With DFT-r2SCAN, we obtain for Au4PbSnP4 [Amm2] (P = 2 GPa) a DOS at EF of 0.318 states/eV per atom.
Calculations on a 2D form of NiPS4 with DFT (LDA) yield a lattice parameter a of 6.983 Å, a b of 10.48 Å, a nearest-neighbor distance averaged over all atoms of 2.072 Å and a geometric thickness (center to center of the outermost atoms) of 3.350 Å.
Calculations on TiMo2Si2C5 [R3m] (under uniaxial strain of +3% in the [1-100] direction) with DFT-PBE yield a lattice parameter a of 3.243 Å, a unit-cell parameter c of 40.58 Å, a ρ of 4.894 g/cm³, a nearest-neighbor distance averaged over all atoms of 1.950 Å, a min. Ti–1NN distance of 1.987 Å and a longest Ti–X distance (X = first-shell neighbor) of 2.119 Å.
With DFT-PBE, we obtain for Al3N2Sb [P3m1] a ΔEf of -0.7 eV/atom.
With EAM (force field), we obtain for PtCu2Al [R-3m] (remark: doubtful: it relaxed to a cell whose proportions differ from the given one's by over 8%) a mean atomic volume of 13 A^3/atom.
With DFT-PBEsol, we obtain for Cd2SSe [P-4m2] ((001) biaxial strain, ε = +1.5%) a lattice parameter a of 4.278 Å, a unit-cell parameter c of 5.827 Å, a ρ of 5.230 g/cm³, a nearest-neighbor distance averaged over all atoms of 2.568 Å, a min. Cd–1NN distance of 2.547 Å and a longest Cd–X distance (X = first-shell neighbor) of 2.630 Å.
With DFT-PBE, we obtain for Rb2IrF6 [P-3m1] a DOS near EF (about ±0.2 eV) of 0.806 states/eV per atom, a spin polarization near the Fermi level of -99.55 % and a maximum local spin moment of 0.492 μB.
With LDA+U, we obtain for Pb2TiHfO6 [P4/mmm] (P = 2 GPa) (remark: doubtful) a CBM effective mass of 0.79 mₑ.
Calculations on Mn3SnN [R-3m] ((0001) biaxial strain, ε = +1.6%) with DFT (LDA) yield a DOS near EF (about ±0.4 eV) of 0.624 states/eV per atom and a maximum local spin moment of 3.036 μB. When unstrained Mn3SnN (T1 tetragonal (c/a > 1)) is measured, the ordered moment is 3.5 μB (for Mn, Mn(III) site, approximate, preliminary data, neutron diffraction).
Calculations on CuZnH3 [Pm-3m] with DFT-PBEsol (remark: doubtful: the cell is unstable against strain in DFT) yield an elastic tensor component C11 of 84.62 GPa, an elastic tensor component C12 of 80.87 GPa and an elastic tensor component C44 of -46.71 GPa.
Calculations on WTiCN [P-3m1] (-1.5% biaxial strain in the (0001) plane) with DFT-r2SCAN yield a theoretical VBM–CBM gap of 0.0 eV.
Calculations on rutile manganese(II) fluoride [P4_2/mnm] with DFT-r2SCAN yield a mean atomic volume of 13 A^3/atom. In the lab, it shows a volume of 13.11 Å³/atom (diffraction).